{"formula": "MnSeO4", "sg": "Cmcm", "case": "FM spin arrangement", "measured": "MnSeO4 (α, NiSO4 type, Cmcm): ordered moment 4.76 μB (for Mn, 5 K, neutron diffraction)", "xc": "r2SCAN0", "largest spin moment on one atom [μB]": 4.615}
{"formula": "LiIn2Ge2", "sg": "I41/amd", "xc": "PET-OMAD-S (machine-learned potential)", "volume [Å³ per atom]": 22.5}
{"formula": "hexagonal BaTiO3", "sg": "P63/mmc", "case": "under uniaxial strain of -2% in the [0001] direction", "measured": "unstrained BaTiO3 (P63/mmc): volume 13.21 Å³/atom (296 K, diffraction)", "xc": "SevenNet-0+D3(BJ) (machine-learned potential)", "volume [Å³ per atom]": 13.2}
{"formula": "BaIr2Bi2", "sg": "I4/mmm", "xc": "PBE", "calculated band gap [eV]": 0.00}
{"formula": "SnPbGa2P2As2", "sg": "Cm", "xc": "PET-MAD-S 1.6 (machine-learned potential)", "bulk modulus [GPa]": 61}
{"formula": "GeSi3", "sg": "R3m", "case": "ε_biax = +1.5% in the (0001) plane, all other strains zero", "measured": "Si0.75Ge0.25 (diamond-type random alloy, Fd-3m): highest zone-centre phonon 502 cm⁻¹ (film, 300 K, Raman scattering)", "xc": "SevenNet-l3i5 (machine-learned potential)", "remark": "without LO-TO splitting", "highest zone-center phonon frequency [cm⁻¹]": 424}
{"formula": "LiPt2CuO6", "sg": "R32", "xc": "PBE", "volume [Å³ per atom]": 10.6}
{"formula": "Ta", "sg": "Fm-3m", "xc": "PBE", "density of states within about 0.2 eV of the Fermi level [states/eV per atom]": 1.226, "mean Fermi velocity [10⁵ m/s]": 5.549, "energy relative to the bcc structure [meV/atom]": 238.2}
{"formula": "cubic NaTaO3", "sg": "Pm-3m", "case": "+1% biaxial strain in the (001) plane", "measured": "unstrained NaTaO3 (perovskite, Pnma): band gap 4.0 eV (powder, diffuse reflectance)", "xc": "PBEsol", "calculated band gap [eV]": 2.22}
{"formula": "Ta2CoB2", "sg": "P4/mbm", "xc": "PBE", "volume [Å³ per atom]": 11.2}
{"formula": "BaSi2", "sg": "P4132", "case": "keeping the SrSi2 lattice", "xc": "PBE", "lowest optical phonon at the zone centre (negative if imaginary) [cm⁻¹]": 63.55}
{"formula": "Ag2AuSn", "sg": "Fm-3m", "xc": "SevenNet-0 (machine-learned potential)", "formation energy [eV per atom]": -0.01}
{"formula": "CdHgTe2", "sg": "Pmc21", "case": "under uniaxial strain of +3.6% in the [100] direction", "xc": "AM05", "energy relative to the unstrained cell [meV/atom]": 5.134, "uniaxial stress, positive in tension [GPa]": 1.292}
{"formula": "rock salt GeSe", "sg": "Fm-3m", "xc": "PBE", "shear modulus (Hill average) [GPa]": 44.41, "Young's modulus (Hill average) [GPa]": 106.0, "elastic constant C11 [GPa]": 158.1, "elastic constant C12 [GPa]": 7.33, "elastic constant C44 [GPa]": 30.70, "Poisson's ratio (Hill average)": 0.193}
{"formula": "Sc2SeTe2", "case": "two-dimensional crystal, +2.4% in-plane uniaxial strain perpendicular to the shortest lattice vector", "xc": "HSE06", "electron affinity [eV]": 4.38}
{"formula": "HfGeO4", "sg": "P-4m2", "xc": "PBE", "lowest optical phonon at the zone centre (negative if imaginary) [cm⁻¹]": 30.59}
{"formula": "V3Te4", "sg": "C2/m", "xc": "LDA", "net magnetic moment [μB per atom]": 0.29}
{"formula": "Ba2SnTiO6", "sg": "Fm-3m", "xc": "PBE", "formation energy [eV per atom]": -2.67}
{"formula": "TaNb4C5", "sg": "R-3m", "xc": "LDA (VWN)", "remark": "doubtful: the k-mesh, or the interpolation on it, may be too coarse", "density of states within about 0.2 eV of the Fermi level [states/eV per atom]": 0.386}
{"formula": "greenockite (CdS)", "case": "(0001) biaxial strain, ε = -1.2%", "measured": "unstrained CdS (P63mc): band gap 2.4 eV (295 K)", "xc": "LDA", "calculated smallest direct gap [eV]": 0.987}
{"formula": "Ni8In3Bi", "sg": "P-6m2", "xc": "r2SCAN", "density of states within about 0.4 eV of the Fermi level [states/eV per atom]": 0.670}
{"formula": "Nb3Mo3PtAl", "sg": "Pmm2", "case": "under uniaxial strain of -1% in the [100] direction", "xc": "PET-MAD-S 1.6 (machine-learned potential)", "volume [Å³ per atom]": 16.2}
{"formula": "B2 MgGd", "sg": "Pm-3m", "measured": "volume 27.96 Å³/atom (diffraction)", "xc": "MACE-MPA-0 (machine-learned potential)", "volume [Å³ per atom]": 27.9}
{"formula": "GeCTe4", "sg": "C2", "case": "at 3 GPa", "xc": "PBE", "volume [Å³ per atom]": 27.5}
{"formula": "KRbAl2Ge2O8", "sg": "P3", "case": "+2% biaxial strain in the (0001) plane", "xc": "PBE", "strain normal to the (0001) plane [%]": -0.700}
{"formula": "tetragonal KNbO3", "case": "(001) biaxial strain, ε = -1.6%", "measured": "unstrained KNbO3 (Amm2): static permittivity 1000 (single crystal, component paired with r42)", "xc": "PBE", "remark": "doubtful", "static dielectric constant": 98.9}
{"formula": "CsCdClI2", "sg": "Pmmm", "case": "(010) biaxial strain, ε = -1%", "xc": "r2SCAN+D3(BJ)", "calculated band gap [eV]": 2.10}
{"formula": "SnPtS4", "sg": "C2/m", "case": "(001) biaxial strain, ε = +3%", "xc": "optB88-vdW", "remark": "doubtful", "hole mass (harmonic mean over directions) [m_e]": 0.824}
{"formula": "CuMg", "sg": "Pm-3m", "case": "[001], [110] shear strain component = +2.25%", "xc": "EAM (force field)", "lowest optical phonon at the zone centre (negative if imaginary) [cm⁻¹]": 247.4}
{"formula": "Cr3GeO8", "sg": "Pmmm", "case": "keeping the Cr3SiO8 lattice", "xc": "PBE", "net magnetic moment [μB per atom]": 0.50}
{"formula": "SnSiGe2", "sg": "P-4m2", "case": "under uniaxial strain of -1% in the [100] direction", "xc": "PET-MAD-S 1.6 (machine-learned potential)", "lowest optical phonon at the zone centre (negative if imaginary) [cm⁻¹]": 74.44}
{"formula": "Na4Mg2SeS3", "sg": "P1", "xc": "r2SCAN", "volume [Å³ per atom]": 25.3}